{"formula": "Lu2 Sb2 Th1 Zr1", "sg": "C2/m, No. 12", "xc": "r2SCAN+rVV10", "formation energy [eV atom⁻¹]": -0.8}
{"formula": "Bi1 Lu1 Rh1", "sg": "F-43m, No. 216", "xc": "r2SCAN+rVV10", "magnetic moment [μ_B/atom]": 0.0}
{"formula": "La3 N4 Th1", "sg": "Pm-3m, No. 221", "xc": "PBE", "ρ [g/cc]": 8.02, "formation energy ΔEcp relative to the most competing phases [meV/atom]": 20, "cohesive energy [eV atom⁻¹]": 6.37, "total DOS at the Fermi energy [per eV per atom]": 0.21}
{"formula": "Cs1 Nb1 S4 Ta1", "sg": "Pmm2, No. 25", "xc": "r²SCAN", "ρ [g/cc]": 5.12, "formation energy ΔEcp relative to the most competing phases [meV/atom]": -14, "cohesive energy [eV atom⁻¹]": 5.29, "total DOS at the Fermi energy [per eV per atom]": 0.35}
{"formula": "Nb1 Si1 Y1", "sg": "P4/nmm, No. 129", "case": "compare: mixture", "xc": "PBE", "V_atom (PBE) [Å³/atom]": 20.84, "energy of formation calculated with the PBE functional [eV atom⁻¹]": -0.655, "max. atomic moment μ_max (PBE) [μB]": 0.18}
{"formula": "L12 YIn3", "xc": "r2SCAN+rVV10", "formation energy [eV atom⁻¹]": -0.5}
{"formula": "Ir/BaZrO3 (BO2 termination, ε = −1.5%, Ti-modified oxide surface)", "xc": "PBEsol slabs in finite fields", "equivalent dead-layer thickness [Å of SiO₂]": 0.506, "capacitor equivalent oxide thickness teq [Å]": 1.97}
{"formula": "NiSi2", "sg": "Fm-3m", "xc": "PBE", "formation energy [eV atom⁻¹]": -0.4, "lab value": "formation enthalpy = -87.7 kJ/mol"}
{"formula": "WS2, doped with 10^20.17 cm⁻³ Nb, grown at 1050 °C with anion share 0.6 and 10^−3.5 bar of hydrogen, annealed at 600 °C", "xc": "Our DFT code (r2SCAN)", "remark": "hydrogen from H2 or its compound with the anion, whichever gives it the lower chemical potential", "log₁₀ of the hole density in cm⁻³": 20.17, "acceptor energy level [eV]": 0.110, "solid solubility as log10(atoms/cm³)": 20.72, "solute supersaturation Δμ [eV]": -0.363}
{"formula": "Cs3 F2 O6 Tl1 V2", "sg": "C2, No. 5", "xc": "r²SCAN", "magnetic moment [μ_B/atom]": 0.0}
{"formula": "GdNi5", "sg": "P6/mmm", "case": "(0001) surface", "xc": "RPBE", "hydrogen adsorption energy calculated with the RPBE functional [eV]": -0.76, "nitrogen adsorption energy calculated with the RPBE functional [eV]": -0.47, "hydrogen adsorption energy minus nitrogen adsorption energy calculated with the RPBE functional [eV]": -0.29}
{"formula": "HfCuSi", "sg": "Pnma", "xc": "r²SCAN", "theoretical bandgap [eV]": 0.0}
{"formula": "Na4V2O7", "sg": "C2", "xc": "r²SCAN", "cell volume per atom [Å³/atom]": 15}
{"formula": "Ag(111)-supported Ag3Pd at a temperature of 40 °C", "xc": "RPBE harmonic vibrations", "ν(M–CO) of atop CO [cm-1]": 404}
{"formula": "Cu3 Li1 S4 Si1", "sg": "Pnma, No. 62", "xc": "r2SCAN+rVV10", "ρ [g/cc]": 4.03, "cohesive energy [eV atom⁻¹]": 4.11}
{"formula": "B2 HfOs", "case": "(211) face", "xc": "r²SCAN", "work function [eV]": 3.6}
{"formula": "Ge1 S4 Zn2", "sg": "I-4, No. 82", "case": "(112) face", "xc": "r2SCAN+rVV10", "semilocal ionisation potential IP = E_vac − EV [eV]": 7.04, "EA (semi-local DFT) [eV]": 4.61}
{"formula": "Ir2 Si2 Zr1", "sg": "P4/nmm, No. 129", "xc": "r²SCAN", "formation energy ΔEcp relative to the most competing phases [meV/atom]": 11, "total DOS at the Fermi energy [per eV per atom]": 0.55}
{"formula": "Bi1 I1 O2 Sr1", "sg": "Cmmm, No. 65", "xc": "r²SCAN", "cell volume per atom [Å³/atom]": 23, "lab value": "Bi1 I1 O2 Sr1 (Cmcm): volume = 22.80 Å³/atom (diffraction)"}
{"formula": "La1 Ni2 Si2", "sg": "I4/mmm, No. 139", "case": "(103) face, no spin", "xc": "r²SCAN", "work function [eV]": 3.6}
{"formula": "TiTeSe4", "sg": "Cmc21", "xc": "optB86b-vdW", "ρ [g/cc]": 5.28, "formation energy ΔEcp relative to the most competing phases [meV/atom]": 8}
{"formula": "GaAs: GaAs with 3 As removed, in charge state −1, structure 86b4dd", "xc": "Our DFT code (PBEsol)", "energy change from the start [eV]": -0.83}
{"formula": "titanium diphosphide", "sg": "Pnma, No. 62", "xc": "r²SCAN", "formation energy [eV atom⁻¹]": -0.9}
{"formula": "Cu2O co-doped with 10^18 cm⁻³ Na and 10^18.5 cm⁻³ S and grown at 1100 °C with an anion share of 0.4", "xc": "VASP (PBEsol)", "acceptor energy level [eV]": 0.145}
{"formula": "AcGaGe", "sg": "I41md", "xc": "PBEsol", "cell volume per atom [Å³/atom]": 25}
{"formula": "uranyl sulfate", "sg": "P-1, No. 2", "xc": "r2SCAN+rVV10", "magnetic moment [μ_B/atom]": 0.0}
{"formula": "Cu1 Ho1 P2", "sg": "P4/nmm, No. 129", "case": "(112) face", "xc": "r²SCAN", "Ead (intact NH3, r2SCAN) [eV]": -1.13}
{"formula": "Nb1 Pd8 Ti1", "sg": "Amm2, No. 38", "case": "(001) face", "xc": "RPBE", "hydrogen adsorption energy calculated with the RPBE functional [eV]": -0.25, "energy of adsorption of OH (GGA-RPBE) [eV]": 0.74, "E_ads(H) − E_ads(OH) (RPBE) [eV]": -0.99}
{"formula": "ScRh3B2", "sg": "P6/mmm", "case": "(11-20) surface", "xc": "r²SCAN", "γ_surf [J/m^2]": 2.0}
{"formula": "GaN: the GaN(10−10) surface with 1 Ga and 4 H added, structure 77c06a", "xc": "r²SCAN", "energy change from the start [eV]": -1.28}
{"formula": "O6 Pb1 Sn1 Ti2", "sg": "R3, No. 146", "xc": "r2SCAN+rVV10", "magnetic moment [μ_B/atom]": 0.0}
{"formula": "Cs1 Cu2 Nb1 Te4", "sg": "Ama2, No. 40", "xc": "HSE06", "theoretical Eg (direct) [eV]": 1.76}